Simulation summary

Formula; Space group; Case; Functional; Remark; Result; experimental value
adsorbate-free Cu(111); -; O atom (bonded to 2 O) of intact adsorbed O3, coverage 1.14 per nm²; r2SCAN on r2SCAN+rVV10 geometries; at best metastable, as a reacted form is lower; "Bader charge of O (ground state) -0.02 e; Bader charge of O (with the core hole, counting its charge) -0.05 e; adsorbate's gain of Bader electrons with the core hole (which overstates the charge transfer) 0.83"; -
an O vacancy in amorphous In-Ga-Zn oxide (In:Ga:Zn = 1:1:4); -; Fermi level at the conduction band minimum, against ½O2; HSE06 (relaxed in HSE06); "a learned potential made the glass; not checked against measurements"; "standard deviation over samples of the formation energy at the most stable site (charge +2) 0.16 eV; standard deviation over samples of the formation energy at the most stable site (charge 0) 0.19 eV"; -
borophosphosilicate glass with three B and two P to 14 Si (modelled as Si28B6P4O75); -; reaction B-O + NH3 → B-NH2 + H-O of one molecule with one B-O bond, at one 1.38 Å bond picked for a low transition state, with the attacked B bonded to 3 O, and the leaving O to 1 B and 1 P at an angle of 140° to the bond; transition-state theory on r2SCAN+rVV10; "not checked against measurements; the glass is a bond-switching model; other bonds change too; no tunnelling or back reaction"; "log10 of the prefactor in s⁻¹ (including the zero-point term, 25 °C) 13.1; log10 of the rate constant in s⁻¹ (once the molecule is beside the bond, 400 °C) 5.5; log10 of the rate per bond in s⁻¹ (in equilibrium with the gas at 1 bar, 400 °C) 3.2; log10 of the prefactor in s⁻¹ (including the zero-point term, 400 °C) 13.0; log10 of the rate constant in s⁻¹ (once the molecule is beside the bond, 900 °C) 8.6; log10 of the rate per bond in s⁻¹ (in equilibrium with the gas at 1 bar, 900 °C) 3.8"; -
gaseous In(C17H32N3)(Me)2 (C17H32N3 has SMILES CCN(CC)C(=NC1CCCCC1)[N-]C1CCCCC1); -; from the crystal with space group C2/c, 2 formula units per primitive cell, hypothetical packing copied from the Al analogue; rev-vdW-DF2; -; "dipole moment 2.98 D; mean In-N bond length 2.250 Å; mean In-C bond length 2.176 Å"; -
beta-Ga2O3; C2/m; Se on O's site, threefold (two octahedral Ga neighbors) O site, neutral, 1e20 defects/cm³, 300 K, relaxation-time approximation; r2SCAN + T-matrix and Boltzmann transport; this method missed its lab check; "phonon frequency (below which 50% of the heat is carried) 2.1 THz; phonon mean free path (below which 50% of the heat is carried) 92 nm"; -
elementary step cyclo[C(C(C)(CH2))CH(O)CHC(C)CHCH]* + O* -> cyclo[C(C(C)(CH2))CH(O)CC(C)CHCH]* + OH* on the Ru(0001) surface; -; -; optB88-vdW//rev-vdW-DF2; not checked against measurements; reaction energy (each species adsorbed separately) 1.62 eV; -
beta-Si3N4; #176; Hf_{Si}; DD-RSH-CAM; -; emission width at 300 K (hole capture at charge -1) 0.76 eV; -
gaseous ZrCl3(NC4H8); -; NC4H8: pyrrolidino; PBE0-D3(BJ); -; "dipole moment 3.99 D; HOMO energy -7.38 eV; calculated HOMO-LUMO gap 5.42 eV; zero-point energy 321.8 kJ/mol; standard entropy at 298 K 474 J/(mol K); harmonic wavenumber of the strongest infrared band 1014 cm-1"; -
polar orthorhombic (Pca21) HfO2 with La on 6.25% of the cation sites and compensating vacancies on 1.56% of the O sites; -; (001) film at -1% biaxial strain, one quasi-random Hf30La2O63 cell, single domain, axis 1 the long one and 3 along the polarization as counted from fluorite; r2SCAN; not checked against measurements; "piezoelectric constant e33 -1.04 C/m²; piezoelectric constant e31 -1.42 C/m²; piezoelectric constant e32 -1.47 C/m²; piezoelectric constant e15 -0.23 C/m²; piezoelectric constant e24 0.64 C/m²"; -
bare (010) surface of NiSi (space group Pnma, b < a and b < c); -; "Si atom (in SiH; bonded to H, and to 4 Ni and Si of the surface) of reacted SiH2 (split into SiH (on Ni and Si) and H (on Ni)), coverage 0.89 per nm²"; PBEsol ΔSCF on r2SCAN+rVV10 geometries; "not checked against measurements; the thin slab distorts; the surface is metastable, as it has a lower form; other products may be lower"; core-level Si 2p3/2 binding-energy shift (relative to Si bonded to 2 H in gaseous SiH2, after adding the adsorbate-free surface's work function) -3.81 eV; -
tetragonal CaBe2Ge2; #129; -; r2SCAN; -; "lattice constant a 4.013 Å; lattice constant c 9.839 Å"; a = 4.02, c = 9.92 Å (diffraction)
amorphous Ga-Zn oxide (Ga:Zn = 2:1); -; "O atom (neighbours Zn at 1.88 Å (which has 4 O), Zn at 1.91 Å (4 O), Zn at 1.95 Å (5 O); 2.32 Å from the defect) at an O vacancy (charge 0; the missing O was bonded to 2 Ga and 2 Zn; nearest metals Ga at 1.4 Å, Ga at 1.6 Å, Zn at 2.1 Å, Zn at 2.6 Å and Ga at 3.4 Å)"; LAK on r2SCAN geometries; "such values missed their lab check; a learned potential made the glass"; "quadrupole coupling C_Q of ¹⁷O 4.83 MHz; field-gradient asymmetry η 0.43"; -
SiH(NMe2)3 adsorbed on amorphous Al2O3 with 7.2 F per nm²; -; coverage 0.90 per nm², intact; r2SCAN+rVV10; "one small patch, and a learned potential made the glass; the surface is metastable, as it has a lower form"; "shortest bond from adsorbate N to surface Al 2.02 Å; largest change in Si-N bond length on adsorption 0.123 Å; largest change in C-N bond length on adsorption 0.052 Å; largest change in Si-H bond length on adsorption -0.022 Å"; -
nitrogen-on-oxygen substitutional defect in In2O3 (amorphous); -; at an O site originally bonded to In at 2.09 Å, In at 2.14 Å, In at 2.17 Å; HSE06 (relaxed in HSE06); "a learned potential made the glass; not checked against measurements, and a related check on crystals missed; one site in one model"; "transition level below conduction band (+1/0) -0.21 eV; transition level above valence band (+1/0) 2.28 eV"; -
adsorbed Ta(CO)4 on ε-TaN(10-11) (N termination); -; -; r2SCAN+rVV10//rev-vdW-DF2; the same calculation in rev-vdW-DF2 missed its lab check; formation energy (against Ta(s), CH4(g), H2O(g) and H2(g)) 4.23 eV; -
B4 ZnO; -; F_{O}–V_{Zn} complex, charge 0, spin 1/2, about C1 symmetry, nucleus: O with 4 Zn at 1.95 to 1.99 Å, 3.01 Å from the atom with the most spin; HSE06; -; "isotropic ¹⁷O hyperfine coupling a -4.17 MHz; axial ¹⁷O hyperfine coupling b (A∥ = a + 2b) -5.98 MHz; quadrupole coupling eQVzz/h of ¹⁷O -0.65 MHz; field-gradient asymmetry η 0.40; net spin on the atom (in its Voronoi cell) 0.032 electrons; net s spin on the atom (in its PAW sphere) 0.001 electrons"; -